{"formula": "cesium cadmium zinc oxide (Cs2CdZnO3)", "sg": "Pc", "case": "(100) biaxial strain, ε = +1%", "xc": "SevenNet-l3i5+D3(BJ) (machine-learned potential)", "strain-induced change in total energy [meV/atom]": 1.225, "mean in-plane stress σ_∥ (positive = tensile) [GPa]": 1.005}
{"formula": "SrZrO3", "sg": "Pnma", "case": "-0.75% uniaxial strain along [010]", "xc": "rigid-ion Morse (force field)", "strain-induced change in total energy [meV/atom]": 0.702, "σ_uniaxial (tensile > 0) [GPa]": -2.154}
{"formula": "cobalt copper chromium oxide (CoCuCr4O8)", "sg": "F-43m", "xc": "RPBE", "remark": "not the ground state; doubtful", "DOS within ~0.4 eV of E_F [states/eV per atom]": 0.379, "spin polarisation of the electronic states near the Fermi level [%]": 81.10}
{"formula": "aluminum indium nitride (Al3InN4)", "sg": "Pm-3m", "case": "-3% strain along [110], no Poisson relaxation", "xc": "LDA", "strain-induced change in total energy [meV/atom]": 14.95, "σ_uniaxial (tensile > 0) [GPa]": -17.21}
{"formula": "mercury zinc selenide (HgZnSe2)", "sg": "P3m1", "xc": "LDA", "lowest Γ-point phonon frequency excluding acoustic modes (imaginary reported as negative) [cm⁻¹]": 30.33}
{"formula": "ilmenite-type lithium metaarsenate", "xc": "PBEsol", "V/N [Å3/atom]": 10, "experiment": "volume 9.48 Å³/atom (diffraction)"}
{"formula": "GaAl4P4As", "sg": "R3m", "case": "at 8 GPa", "xc": "r2SCAN", "volumetric change [%]": -7.545}
{"formula": "Hg3Zn intermetallic", "sg": "Fm-3m", "xc": "PBEsol", "V/N [Å3/atom]": 22}
{"formula": "FePdPt2 intermetallic", "sg": "Pmmm", "case": "+2.25% shear, axes [010] and [100]", "xc": "PBEsol", "total magnetic moment per atom [μ_B/atom]": 0.0}
{"formula": "lanthanum nickel manganese sulfide (La2NiMnS6)", "sg": "Fm-3m", "case": "pressurized to 2.5 GPa", "xc": "PBEsol", "total magnetic moment per atom [μ_B/atom]": 0.3}
{"formula": "Zr3SiO8", "sg": "P-43m", "case": "+2.4% uniaxial strain along [110]", "xc": "rigid-ion Morse (force field)", "strain-induced change in total energy [meV/atom]": 2.416, "σ_uniaxial (tensile > 0) [GPa]": 3.093}
{"formula": "Cs2HF", "sg": "R-3m", "case": "+2.4% strain along [0001], no Poisson relaxation", "xc": "PBE", "strain-induced change in total energy [meV/atom]": 1.019, "σ_uniaxial (tensile > 0) [GPa]": 0.551}
{"formula": "manganese cobalt telluride (MnCoTe2)", "sg": "Pmma", "case": "(001) biaxial strain, ε = -2%", "xc": "SevenNet-l3i5 (machine-learned potential)", "strain-induced change in total energy [meV/atom]": 9.127, "mean in-plane stress σ_∥ (positive = tensile) [GPa]": -4.202}
{"formula": "HfSSe", "sg": "P3m1", "case": "ε_[1-100] = +0.75%, uniaxial", "xc": "rev-vdW-DF2", "lowest Γ-point phonon frequency excluding acoustic modes (imaginary reported as negative) [cm⁻¹]": 99.87}
{"formula": "SrSbP", "sg": "P4/nmm", "case": "(001) biaxial strain, ε = +1.6%", "xc": "PBEsol", "strain-induced change in total energy [meV/atom]": 5.537, "mean in-plane stress σ_∥ (positive = tensile) [GPa]": 1.908}
{"formula": "Ni2HgSi", "sg": "P4/mmm", "xc": "PBE", "V/N [Å3/atom]": 14}
{"formula": "B82 Ni2In", "xc": "PBE", "remark": "doubtful", "DOS within ~0.2 eV of E_F [states/eV per atom]": 0.614}
{"formula": "Sn3Si3C4Ge2", "sg": "P3m1", "case": "+1% uniaxial strain along [1-100]", "xc": "r²SCAN+rVV10", "DOS within ~0.4 eV of E_F [states/eV per atom]": 0.136}
{"formula": "cadmium beryllium selenide (CdBe5Se6)", "sg": "P3m1", "xc": "PBEsol", "m_e* [m0]": 0.33}
{"formula": "Gd3Ag2Al7", "sg": "R-3m", "xc": "PBE+U", "computed gap between occupied and unoccupied bands at the sampled k-points (may overestimate the band gap, reported as 0 below 0.1 eV) [eV]": 0.00}
{"formula": "Sb2SeTe2", "case": "sheet, -3% biaxial strain in its plane", "xc": "LAK", "remark": "doubtful", "ionization potential (IP) [eV]": 4.4}
{"formula": "In2PAs", "sg": "P-4m2", "case": "+1.2% biaxial strain in the (001) plane", "xc": "PBE+D3", "lowest Γ-point phonon frequency excluding acoustic modes (imaginary reported as negative) [cm⁻¹]": 67.52}
{"formula": "PbSnSSe", "sg": "Pmm2", "xc": "LDA", "bulk modulus B [GPa]": 52}
{"formula": "Fe2Au3", "sg": "I4/mmm", "xc": "EAM (force field)", "isotropic shear modulus μ (Hill approximation) [GPa]": 43.00, "isotropic Young's modulus in the Voigt–Reuss–Hill (VRH) scheme [GPa]": 118.4, "C11 [GPa]": 247.0, "C12 [GPa]": 118.4, "C13 [GPa]": 144.0, "C33 [GPa]": 161.9}
{"formula": "delta-tungsten mononitride", "xc": "PET-OMat-S (machine-learned potential)", "remark": "without LO-TO splitting", "highest-frequency Γ mode without LO–TO splitting [cm⁻¹]": 388}
{"formula": "platinum germanide (Pt3Ge2)", "sg": "Cmcm", "case": "ε_[010] = -1.2%, uniaxial", "xc": "PBEsol", "unit cell dimension a [Å]": 3.478, "cell parameter along the b axis [Å]": 12.03, "cell parameter along the c axis [Å]": 7.625, "theoretical density [g/cc]": 15.21, "⟨d_NN⟩ [Å]": 2.551, "shortest center-to-vertex distance in the Pt coordination polyhedron [Å]": 2.526}
{"formula": "FeCo3P4O16", "sg": "Pm", "xc": "PBE+U", "total magnetic moment per atom [μ_B/atom]": 0.0}
{"formula": "InN", "sg": "F-43m", "xc": "LDA", "V/N [Å3/atom]": 15, "experiment": "InN (P63mc): volume 15.39 Å³/atom (diffraction)"}
{"formula": "titanium vanadium tungsten silicide (Ti2VWSi8)", "sg": "C222", "case": "(001) biaxial strain, ε = -1%", "xc": "PBE", "DOS within ~0.4 eV of E_F [states/eV per atom]": 0.365, "strain-induced change in total energy [meV/atom]": 3.696, "mean in-plane stress σ_∥ (positive = tensile) [GPa]": -4.208}
{"formula": "manganese tin tantalum oxide (MnSnTa2O8)", "sg": "C2/m", "case": "(100) biaxial strain, ε = +1.6%", "xc": "PBEsol", "V/N [Å3/atom]": 15}
{"formula": "Mn2PCl", "sg": "Cm", "xc": "PBEsol", "maximum local spin moment [μ_B]": 3.678}
{"formula": "BaSnO2", "sg": "P4mm", "case": "-1.5% biaxial strain in the (001) plane", "xc": "PBE", "strain-induced change in total energy [meV/atom]": 1.610, "mean in-plane stress σ_∥ (positive = tensile) [GPa]": -0.883}